Computed values

[r2SCAN+rVV10] V-Mo-Ru compound V2MoRu in Fm-3m: cell volume per atom = 13.7 A^3/atom
[DFT (r2SCAN)] Hf3TiN in C2/m: cell volume per atom = 17.5 A^3/atom
[HSE06+D3] B3 ZnO: cell volume per atom = 11.7 A^3/atom [observed: ZnO (P63mc): volume 11.90 Å³/atom (293 K, diffraction)]
[DFT (r2SCAN)] Mo15N16 (molybdenum nitride) in Cm: cell volume per atom = 10.2 A^3/atom